Simulation summary

r²SCAN+U+rVV10 run on copper metasilicate (CuSiO3) in Pmma finished: theoretical band gap = 2.47 eV; vs experimental value: CuSiO3 (dehydrated dioptase, R-3): band gap = 3.52 eV (powder, 300 K, UV-VIS reflectance)
r²SCAN+U run on Cr2Ni5O8 in Immm finished: bulk elastic modulus = 191 GPa
r²SCAN+U run on Al5Cu5GeO12 in Pm finished: formation energy per atom = -2.29 eV/atom
r²SCAN run on Ni7Zr2 in Fmmm finished: volume per atom = 12.7 A^3/atom; vs experimental value: Ni7Zr2 (C2/m): volume = 12.76 Å³/atom (diffraction)
r²SCAN+U run on cobalt(II) chromate (CoCrO4) in Cmcm finished: theoretical band gap = 1.78 eV
r²SCAN+rVV10 run on zinc blende cadmium selenide in F-43m, (110) surface finished: specific surface energy = 0.48 J/m2
r²SCAN run on AlGaNi2 in Fm-3m, (211) surface, without spin polarization finished: work function Φ = 4.61 eV
r²SCAN run on CsScO2 in P63/mmc finished: net magnetization = 0.00 μB/atom
r²SCAN run on HfTiO4 in P21/c, (21-1) surface (remark: with the H2O split) finished: Ead of H2O on a metal(loid) cation = -1.34 eV, E_ads(H2O) − E_ads(NH3) on a metal or metalloid ion = -0.06 eV
r²SCAN+rVV10 run on HfSc2MgTe6 in P-31c finished: theoretical band gap = 0.47 eV
r²SCANh run on Zn4Ca15GeO20 in P1 finished: theoretical band gap = 3.55 eV
r²SCAN run on ZrRu3C in Pm-3m finished: bulk elastic modulus = 277 GPa